Computed values

In1 Nb1 S3, 2D sheet, +1.5% biaxial strain in its plane by LDA -> average nearest-neighbor distance 2.387 angstrom, geometric thickness (center to center of the outermost atoms) 6.130 angstrom, minimum distance from In to its nearest neighbors 2.497 angstrom, maximum distance from In to its first-shell neighbors 2.746 angstrom
zinc-blende ZnSe by LDA -> V/N 21.6 Å^3/atom [measured: volume 22.55 Å³/atom (diffraction)]
Fe1 Mn1 Ni1 Pt1 (Pmm2, No. 25), -1.5% biaxial strain in the (001) plane, other dimensions held by PBE -> average nearest-neighbor distance 2.574 angstrom, minimum distance from Mn to its nearest neighbors 2.578 angstrom, maximum distance from Mn to its first-shell neighbors 2.818 angstrom
tantalum(V) oxide (Cmmm, No. 65), -1.2% biaxial strain in the (010) plane by PET-MAD-S 1.6 (machine-learned potential) -> strain energy per atom 6.250 meV/atom, average of the two in-plane principal stresses (tension taken as positive) -6.260 GPa